First-principles data

When Ga1 P1 Se4 (P2₁/c) is calculated with r2SCAN+rVV10, the E_form is -0.35 eV per atom.
When P7 Ru12 Sr2 (P6̄) is calculated with r2SCAN, the average atomic basin volume of strontium from Bader analysis is 15.3 Å³, the average atomic basin volume of ruthenium from Bader analysis is 15.0 Å³ and the average atomic basin volume of phosphorus from Bader analysis is 13.6 Å³.
When Ga2 Ni2 Y1 (I4/mmm) is calculated with r2SCAN, the free-carrier plasma frequency is 5.84 eV, the √⟨v_F²⟩ is 5.88 ×10⁵ m/s, the ρλ is 8.75 ×10⁻¹⁶ Ω m², the smallest intraband plasma frequency is 4.35 eV, the largest principal plasma frequency is 6.45 eV and the ρ × λ (best axis) is 7.10 ×10⁻¹⁶ Ω m².
We ran r2SCAN+rVV10 on C17H13F3O2S (P-1) and found that its energy spacing of the two uppermost valence bands is 0.00 eV.
We ran r2SCAN shifted to the HSE06 gap on ordered AuGaSe₁.₅S₀.₅ (C2) and found that its RI at 589 nm (vibration direction 4° from a) is 3.02, its refractive index n_b at 589 nm is 3.06 and its 589 nm index of refraction with vibration direction nearly normal to (001) is 3.11.
We ran r2SCAN on Ba1 Cu2 F6 (P2₁/m) and found that its pressure coefficient of the band gap dE_g/dP is -4.2 meV/GPa, its theoretical hydrostatic deformation potential of the gap (dE_g/dlnV) is 0.21 eV, its theoretical change in the smallest direct energy gap per unit volumetric strain is 0.21 eV, its volume scaling exponent of the magnetic moment is -0.01 and its B is 49.5 GPa.
When Cu2 Ge1 O3 (Imm2) is calculated with r2SCAN, the reflectance at 450 nm is 19 %, the reflectance at 550 nm is 18 %, the reflectance at 633 nm is 18 % and the reflectance at 650 nm is 18 %.
When ScHf2Pd3 (Imma) is calculated with r2SCAN, the ε_2^inter(3 eV) is 5.1 and the ε_2^inter(5 eV) is 12.
When Ba3 Hf1 O9 Rh2 (P3̄m1) is calculated with r2SCAN, the Curie point T_c is 258 K, the molecular-field ordering temperature is 431 K, the T_CW is 431 K and the magnon bandwidth W is 522 meV.
When PuO(AsO4) (C2/c) is calculated with r2SCAN, the distance between the nearest arsenic and oxygen atoms is 1.68 Å and the distance between the nearest plutonium and oxygen atoms is 2.04 Å.
When perovskite LaNiO₃ (R3̄c) is calculated with r2SCAN+U, the volume scaling exponent of the magnetic moment is 1.41 and the B is 174 GPa. In the lab, it shows a bulk modulus of 188 GPa (powder, room-temperature measurement).
We ran r2SCAN on Ba2 O6 Pt1 Zr1 (Fm3̄m) and found that its elastic shear modulus is 97.1 GPa, its Young's modulus is 246 GPa, its ν is 0.27, its mass density is 7.88 g/cc, its B is 174 GPa and its universal anisotropy index A^U is 0.21.
We ran r2SCAN on K1 Li1 Sn1 (I4/mmm) and found that its average atomic basin volume of potassium from Bader analysis is 26.8 Å³, its average atomic basin volume of lithium from Bader analysis is 4.6 Å³ and its average atomic basin volume of tin from Bader analysis is 67.2 Å³.
We ran r2SCAN+rVV10 on C12H18 (R-3) and found that its density of states effective mass for electrons is 15 m_0, its effective density of states for electrons at T = 300 K is 1.5e+21 per cm³, its splitting between the lowest and second-lowest conduction bands is 0.18 eV, its effective mass of holes is 1.6 m_0, its hole density-of-states effective mass is 4.7 m_0 and its effective DOS N_v (T = 300 K) is 2.6e+20 per cm³.
When ordered Ag₂Te₀.₅S₀.₅ (Imma) is calculated with HSE06, the theoretical band gap in the presence of spin-orbit coupling is 0.00 eV.
When C13H11NNiO6 (P-1) is calculated with r2SCAN+rVV10, the atomic volume is 9.3 A^3/atom.
We ran r2SCAN+rVV10 on As1 Ba1 Bi1 Ni1 (P4/nmm) and found that its atomic volume is 26.6 A^3/atom.
We ran HSE06 on Mg1 Se4 Sn3 (R3̄m) and found that its theoretical energy gap is 0.00 eV.
When Al2 Cu4 Pa1 (I4/mmm) is calculated with r2SCAN, the color coordinate L* is 81, the CIE a* is -3, the b* (CIELAB color) is 7 and the C* value in CIELAB color space is 7.
When Ir3 La2 Ni1 Si4 (P4̄m2) is calculated with r2SCAN, the volume scaling exponent of the magnetic moment is 3.00 and the B is 161 GPa.
We ran r2SCAN on Ge1 Se3 Y4 (I4/mmm) and found that its ρ × λ (worst axis) is 23.6 ×10⁻¹⁶ Ω m².
When Al2 Mg1 Sr2 (Immm) is calculated with r2SCAN, the magnetic moment is 0.05 Bohr magnetons per atom.
We ran r2SCAN+rVV10 shifted to the HSE06 gap on C15H14F3N3O3 (P-1) and found that its refractive index n (λ → ∞) is 1.65, its clamped-ion dielectric permittivity ε(∞) is 2.71, its n(589 nm) is 1.67, its long-wavelength birefringence is 0.278, its 589 nm birefringence is 0.305 and its reciprocal dispersive power is 33.
When Bi4 La1 Pd15 (P4/mmm) is calculated with r2SCAN, the reflectance at 450 nm is 60 %, the reflectance at 550 nm is 60 %, the reflectance at 633 nm is 64 % and the reflectance at 650 nm is 64 %.